Calculated properties

Calculations on monoclinic Pb3S2I2 in C2/m with r2SCAN yield a volume of 35.7 Å³ per atom.
Calculations on a Zn(In) center (11-fold site) in rhombohedral Au7In6Sn2 intermetallic in R3 (1 of 12 replaced) with PBEsol yield a density of states within about 0.4 eV of the Fermi level of 0.373 states/eV per atom.
Calculations on the (010) surface of Zr6FeCo5 in Cmmm (20.0 Å film) with HSE06 yield a work function of 3.89 eV.
With HISS, we obtain for the (010) surface of Pb2HgS2I2 in C2/m (6.6 Å film) an ionization potential of 6.41 eV.
Calculations on a neutral S vacancy (site 3 of 3) in Ba6PtS5 in C2/m (36-atom cell) with r²SCAN+rVV10 yield a calculated widest gap near the Fermi level of 2.404 eV and a calculated gap between filled and empty levels of 0.227 eV.
With HSE12, we obtain for a neutral V(O) center (site 8 of 9) in monoclinic titanium niobium oxide (TiNbO4) in Cm (supercell of 36 atoms) (remark: doubtful: the run may have ended in a false, metastable or unconverged electronic or spin state) a density of states within about 0.4 eV of the Fermi level of 0.136 states/eV per atom.
With r²SCAN+D3(BJ), we obtain for an isolated sheet of monoclinic BiCaBS4 in C2/m (layer count 1) a mean electron mass of 0.39 electron masses.
With HSE06, we obtain for a (110)-oriented surface of tetragonal Nb5Mo3 intermetallic in P4/mmm (thickness t = 11.3 Å) a calculated band gap of 0.00 eV.
With r2SCAN, we obtain for a Ti(La) center in orthorhombic strontium lanthanum nickel oxide (SrLaNiO4) in Cmcm (1 of 4 replaced) a lattice constant a of 5.368 Å, a lattice constant b of 12.39 Å, a lattice constant c of 5.469 Å and a change in volume per atom of 1.161 %.
With r²SCAN+D3(BJ), we obtain for an isolated sheet of trigonal Lu2CAt2 in P-3m1 (thickness of 2 layers) a calculated band gap of 0.31 eV.
With revPBE0, we obtain for a neutral Sb vacancy (site 1 of 2) in Zr3Pd4Sb4 in I-42m (33-atom cell) a calculated widest gap near the Fermi level of 0.480 eV and a calculated gap between filled and empty levels of 0.000 eV.
Calculations on a neutral Al(Mn) center in tetragonal CaMn4Al8 intermetallic in I4/mmm (26-atom supercell, referenced to the pure elements) with HSE06 (remark: not the ground state; doubtful: it includes the strain energy of another functional's geometry) yield a defect formation energy of -1.47 eV.
With PBEsol, we obtain for a (100)-oriented surface of tetragonal Cd2SeTe in P4/nmm (thickness t = 4.2 Å) an ionization potential of 4.65 eV.
With HSE06, we obtain for a neutral La(Al) center in tetragonal LaGa3Al intermetallic in I4mm (25-atom supercell, referenced to the pure elements) (remark: doubtful: it includes the strain energy of another functional's geometry) a defect formation energy of 1.86 eV.
With HSEsol, we obtain for the (100) surface of K2CuVS4 in Fddd (4.0 Å film) a largest spin moment on one atom of 2.339 μB.
With PBEsol, we obtain for cubic cesium manganese zinc fluoride (Cs2MnZnF6) in Fm-3m a calculated widest gap near the Fermi level of 2.066 eV and a calculated gap between filled and empty levels of 2.066 eV.
Calculations on a (11-20)-oriented surface of trigonal zirconium vanadium indium carbide (Zr3VIn2C2) in P3m1 (thickness t = 6.5 Å) with LDA yield a density of states within about 0.2 eV of the Fermi level of 0.751 states/eV per atom.
Calculations on a neutral V(Zn) center (site 4 of 6) in monoclinic Mg3Zn8Ga intermetallic in Cm (36-atom supercell, referenced to the pure elements) with PET-OMAD-S (machine-learned potential) yield a defect formation energy of 0.32 eV.
Calculations on the (100) surface of YbFe2Ge2 in I4/mmm (3.9 Å film) with HISS yield a calculated band gap of 0.00 eV. When bulk YbFe2Ge2 (I4/mmm) is measured, the band gap is 0 eV (a metal, no gap).
Calculations on a (100)-oriented surface of orthorhombic tantalum gallium nitride (Ta4Ga2N) in Pbam (thickness t = 3.6 Å) with r²SCAN+SOC yield a work function of 4.28 eV.
Calculations on triclinic B2TeSeS2 in P-1 with rVV10 yield an energy of formation of -0.18 eV per atom.
With PET-MAD-S 1.6 (machine-learned potential), we obtain for tetragonal hafnium rhodium antimonide (Hf5RhSb2) in I4/mcm a volume of 20.6 Å³ per atom.
Calculations on a (100)-oriented surface of cubic HfSeTe in F-43m (thickness t = 9.7 Å) with MS-PBEl (remark: doubtful: it includes the strain energy of another functional's geometry) yield a surface energy of 0.60 J/m².
With HSE06+D3, we obtain for an isolated sheet of orthorhombic SiTe in Cmc21 (layer count 1) an electron affinity of 3.69 eV.
Calculations on a P(Ge) center (next to 1 Ge and 3 Sn) in trigonal tin germanide (Sn5Ge7) in P3 (1 of 21 replaced) with PBEsol (remark: doubtful) yield a substitution energy of 0.04 eV.
Calculations on a neutral V(Zn) center in rhombohedral MgTi2Pd4Zn intermetallic in R-3m (supercell of 32 atoms) with r2SCAN yield a mean outward shift of the defect site's first shell of neighbours of -0.052 Å and a largest shift of a host atom of 0.073 Å.
With r²SCAN+SOC, we obtain for a neutral Ta vacancy in Ta2NbO6 in P42/mnm (36-atom cell, from the pure elements) a defect formation energy of 1.76 eV.
Calculations on a neutral V(Ga) center (site 1 of 6) in monoclinic Ga6P3As2Sb in Pm (supercell of 24 atoms) with DSH (remark: doubtful) yield a calculated widest gap near the Fermi level of 0.745 eV, a net spin moment of the cell of 0.500 μB and a largest spin moment on one atom of 0.109 μB.
With r2SCAN, we obtain for a neutral V(N) center (next to 2 Ga and 2 In) in orthorhombic indium gallium aluminum nitride (In2GaAlN4) in Amm2 (supercell of 32 atoms) a calculated widest gap near the Fermi level of 1.814 eV and a calculated gap between filled and empty levels of 0.000 eV.
With r2SCAN, we obtain for a (110)-oriented surface of chalcopyrite SnZnN2 (thickness t = 6.7 Å) an electron affinity of 4.75 eV.
With r²SCAN+rVV10, we obtain for an isolated sheet of ScSbSe2Te (remark: doubtful) an ionization potential of 5.00 eV.
Calculations on a neutral V(Se) center (site 1 of 2) in monoclinic Ge7S2Se2Te3 in Cm (supercell of 56 atoms) with r2SCAN yield a mean outward shift of the defect site's first shell of neighbours of -0.107 Å and a largest shift of a host atom of 0.733 Å.